First-principles data

When CaMg2Bi2 [P-3m1] is calculated with PBEsol, the C13 is 21.39 GPa, the C33 is 62.67 GPa, the C44 is 26.11 GPa, the ν (Hill average) is 0.241, the longitudinal acoustic velocity (polycrystalline average) is 3.509 km/s and the speed of sound (shear waves, polycrystal) is 2.051 km/s. We ran PBEsol on TiSnS4 [#82] and found that its C13 is 15.96 GPa, its C33 is 36.98 GPa, its C44 is 14.29 GPa, its ν (Hill average) is 0.231, its longitudinal acoustic velocity (polycrystalline average) is 2.970 km/s and its speed of sound (shear waves, polycrystal) is 1.758 km/s. We ran PBEsol on RuPdSi2 [#123] and found that its C13 is 192.1 GPa, its C33 is 241.9 GPa, its C44 is 61.19 GPa, its ν (Hill average) is 0.378, its longitudinal acoustic velocity (polycrystalline average) is 5.932 km/s and its speed of sound (shear waves, polycrystal) is 2.626 km/s. When TiMo2Al [#123] is calculated with PBEsol, the C13 is 103.1 GPa, the C33 is 337.6 GPa, the C44 is 62.87 GPa, the intraband plasma frequency ωp (isotropic average) is 4.699 eV, the intraband plasma frequency ωp (E ∥ ab) is 3.194 eV and the c-axis Drude plasma frequency is 6.771 eV. We ran PBEsol on ZrTaSi2 [#166] and found that its C13 is 125.8 GPa, its C33 is 177.0 GPa, its C44 is 111.8 GPa, its intraband plasma frequency ωp (isotropic average) is 4.395 eV, its intraband plasma frequency ωp (E ∥ ab) is 4.435 eV and its c-axis Drude plasma frequency is 4.312 eV. When MgHgS2 [#115] (-1% uniaxial deformation along [001]) is calculated with PBEsol, the C13 is 51.98 GPa, the C33 is 63.04 GPa, the C44 is 23.94 GPa, the E(ε) − E(0) is 0.169 meV/atom, the uniaxial tensile stress (negative in compression) is -0.228 GPa and the ν (Hill average) is 0.372. When Ta2RuCu [#139] is calculated with r²SCAN, the C13 is 189.7 GPa, the C33 is 338.6 GPa, the C44 is 108.9 GPa, the intraband plasma frequency ωp (isotropic average) is 5.740 eV, the intraband plasma frequency ωp (E ∥ ab) is 5.841 eV and the c-axis Drude plasma frequency is 5.535 eV. When CuPt-ordered InGaP2 [#160] is calculated with PBEsol, the C13 is 39.75 GPa, the C33 is 148.9 GPa, the C44 is 35.62 GPa, the ν (Hill average) is 0.269, the Vickers hardness (empirical model) is 6.036 GPa and the longitudinal acoustic velocity (polycrystalline average) is 5.301 km/s. We ran PBEsol on HfMoN2 [#187] and found that its C13 is 171.2 GPa, its C33 is 654.2 GPa, its C44 is 191.9 GPa, its intraband plasma frequency ωp (isotropic average) is 2.045 eV, its intraband plasma frequency ωp (E ∥ ab) is 2.379 eV and its c-axis Drude plasma frequency is 1.107 eV. When WVN2 [P-6m2] is calculated with PBEsol, the C13 is 190.8 GPa, the C33 is 852.9 GPa, the C44 is 204.8 GPa, the intraband plasma frequency ωp (isotropic average) is 5.422 eV, the intraband plasma frequency ωp (E ∥ ab) is 5.250 eV and the c-axis Drude plasma frequency is 5.751 eV. We ran r²SCAN on NbTa2 [#164] and found that its C13 is 151.2 GPa, its C33 is 273.7 GPa, its C44 is 61.73 GPa, its intraband plasma frequency ωp (isotropic average) is 6.843 eV, its intraband plasma frequency ωp (E ∥ ab) is 6.792 eV and its c-axis Drude plasma frequency is 6.946 eV. We ran PBEsol on CdZnSe2 [P-4m2] and found that its C13 is 50.63 GPa, its C33 is 78.07 GPa, its C44 is 28.76 GPa, its ν (Hill average) is 0.342, its longitudinal acoustic velocity (polycrystalline average) is 3.945 km/s and its speed of sound (shear waves, polycrystal) is 1.933 km/s. We ran PBEsol on HfZrCAs [#123] and found that its C13 is 50.34 GPa, its C33 is 413.5 GPa, its C44 is 73.53 GPa, its intraband plasma frequency ωp (isotropic average) is 5.537 eV, its intraband plasma frequency ωp (E ∥ ab) is 5.503 eV and its c-axis Drude plasma frequency is 5.604 eV. We ran PBEsol on GePbC2 [#115] and found that its C13 is 91.73 GPa, its C33 is 222.9 GPa, its C44 is 116.2 GPa, its ν (Hill average) is 0.221, its longitudinal acoustic velocity (polycrystalline average) is 5.508 km/s and its speed of sound (shear waves, polycrystal) is 3.298 km/s. When AlB2-type ScB2 (external pressure of 10 GPa) is calculated with PBEsol, the C13 is 106.4 GPa, the C33 is 434.6 GPa, the C44 is 222.7 GPa, the ν (Hill average) is 0.141, the longitudinal acoustic velocity (polycrystalline average) is 11.72 km/s and the speed of sound (shear waves, polycrystal) is 7.575 km/s. We ran r²SCAN on TiMoGe2 [#99] and found that its C13 is 101.1 GPa, its C33 is 359.2 GPa, its C44 is 68.80 GPa, its intraband plasma frequency ωp (isotropic average) is 5.168 eV, its intraband plasma frequency ωp (E ∥ ab) is 6.010 eV and its c-axis Drude plasma frequency is 2.809 eV. When WMo2 [#139] is calculated with PBEsol, the C13 is 187.1 GPa, the C33 is 512.7 GPa, the C44 is 121.7 GPa, the ν (Hill average) is 0.300, the longitudinal acoustic velocity (polycrystalline average) is 5.965 km/s and the speed of sound (shear waves, polycrystal) is 3.188 km/s. We ran revPBE+D3(BJ) on ZnSiN2 [#160] and found that its C13 is 95.85 GPa, its C33 is 392.2 GPa, its C44 is 74.00 GPa, its ν (Hill average) is 0.289, its longitudinal acoustic velocity (polycrystalline average) is 8.049 km/s and its speed of sound (shear waves, polycrystal) is 4.383 km/s. When AlIrAgCu [#156] is calculated with PBEsol, the C13 is 106.3 GPa, the C33 is 296.2 GPa, the C44 is 52.95 GPa, the intraband plasma frequency ωp (isotropic average) is 6.194 eV, the intraband plasma frequency ωp (E ∥ ab) is 6.371 eV and the c-axis Drude plasma frequency is 5.825 eV. When HfMoSi [#156] is calculated with r²SCAN, the C13 is 128.7 GPa, the C33 is 247.5 GPa, the C44 is 77.63 GPa, the ν (Hill average) is 0.372, the longitudinal acoustic velocity (polycrystalline average) is 4.689 km/s and the speed of sound (shear waves, polycrystal) is 2.120 km/s. We ran PBEsol on Ti2RuCu [#123] and found that its C13 is 143.4 GPa, its C33 is 217.3 GPa, its C44 is 71.58 GPa, its ν (Hill average) is 0.334, its longitudinal acoustic velocity (polycrystalline average) is 5.946 km/s and its speed of sound (shear waves, polycrystal) is 2.967 km/s. When B11 TiAg [#129] is calculated with PBEsol, the C13 is 102.7 GPa, the C33 is 165.6 GPa, the C44 is 65.04 GPa, the ν (Hill average) is 0.337, the longitudinal acoustic velocity (polycrystalline average) is 4.833 km/s and the speed of sound (shear waves, polycrystal) is 2.398 km/s. We ran PBEsol on β1-NiZn [#123] and found that its C13 is 157.0 GPa, its C33 is 200.8 GPa, its C44 is 122.5 GPa, its ν (Hill average) is 0.319, its longitudinal acoustic velocity (polycrystalline average) is 5.462 km/s and its speed of sound (shear waves, polycrystal) is 2.818 km/s. We ran PBEsol on rutile SnO2 [#136] and found that its C13 is 144.1 GPa, its C33 is 406.0 GPa, its C44 is 89.66 GPa and its ν (Hill average) is 0.301. As measured, SnO2 (P42/mnm) has a C13 of 156 GPa (single crystal, ultrasonic pulse superposition), a C33 of 449.6 GPa (cassiterite (rutile structure), 298 K), a C44 of 103.1 GPa (cassiterite (rutile structure), 298 K) and a Poisson's ratio of 0.29 (single crystal, Voigt-Reuss-Hill average of ultrasonic elastic constants). When VTaO4 [#119] is calculated with PBEsol, the C13 is 131.0 GPa, the C33 is 153.1 GPa, the C44 is 37.07 GPa, the ν (Hill average) is 0.363, the longitudinal acoustic velocity (polycrystalline average) is 5.993 km/s and the speed of sound (shear waves, polycrystal) is 2.782 km/s. When Pb2CdS3 [P-3m1] is calculated with PBEsol, the C13 is 52.87 GPa, the C33 is 94.90 GPa, the C44 is 33.92 GPa, the ν (Hill average) is 0.326, the longitudinal acoustic velocity (polycrystalline average) is 3.749 km/s and the speed of sound (shear waves, polycrystal) is 1.904 km/s. When NbSiC2 [#115] is calculated with PBEsol, the C13 is 150.1 GPa, the C33 is 318.0 GPa, the C44 is 53.54 GPa, the ν (Hill average) is 0.393, the longitudinal acoustic velocity (polycrystalline average) is 7.248 km/s and the speed of sound (shear waves, polycrystal) is 3.044 km/s. When ZrSiC2 [#156] is calculated with PBEsol, the C13 is 131.8 GPa, the C33 is 225.5 GPa, the C44 is 32.44 GPa, the ν (Hill average) is 0.357, the longitudinal acoustic velocity (polycrystalline average) is 7.200 km/s and the speed of sound (shear waves, polycrystal) is 3.392 km/s. We ran PBEsol on hcp Hf [P63/mmc] and found that its C13 is 73.70 GPa, its C33 is 205.1 GPa, its C44 is 52.27 GPa, its ν (Hill average) is 0.290, its longitudinal acoustic velocity (polycrystalline average) is 3.716 km/s and its speed of sound (shear waves, polycrystal) is 2.021 km/s. In the lab, it shows a C13 of 65.8 GPa (hcp, single crystal, 73 K, contains 4.1 mass% Zr), a C33 of 197 GPa (hexagonal, single crystal, 298 K), a C44 of 55.7 GPa, a Poisson's ratio of 0.281 (single crystal, Hill average of measured single-crystal constants), a longitudinal speed of sound of 3840 m/s (polycrystal) and a transverse speed of sound of 2000 m/s (hcp). When TiPt2Al [#99] is calculated with r²SCAN, the C13 is 123.4 GPa, the C33 is 307.5 GPa, the C44 is 66.69 GPa and the ν (Hill average) is 0.363. We ran PBEsol on NaInS2 [#166] and found that its C13 is 26.36 GPa, its C33 is 75.35 GPa, its C44 is 27.18 GPa, its ν (Hill average) is 0.249, its longitudinal acoustic velocity (polycrystalline average) is 4.779 km/s and its speed of sound (shear waves, polycrystal) is 2.764 km/s. We ran PBEsol on stishovite (SiO2) (external pressure of 8 GPa) and found that its C13 is 207.7 GPa, its C33 is 759.4 GPa, its C44 is 255.4 GPa, its ν (Hill average) is 0.228, its longitudinal acoustic velocity (polycrystalline average) is 12.00 km/s and its speed of sound (shear waves, polycrystal) is 7.120 km/s. When SiO2 (P42/mnm) at ambient pressure is measured, the C33 is 762 GPa (single crystal, Brillouin scattering) and the Poisson's ratio is 0.204 (ultrasonic sound velocities). When SiO2 (stishovite (rutile structure), P42/mnm) at ambient pressure is measured, the C13 is 203 GPa (298 K) and the C44 is 252 GPa (298 K). When SiO2 (stishovite, P42/mnm) at ambient pressure is measured, the longitudinal speed of sound is 11.92 km/s (300 K) and the transverse speed of sound is 7.16 km/s (300 K).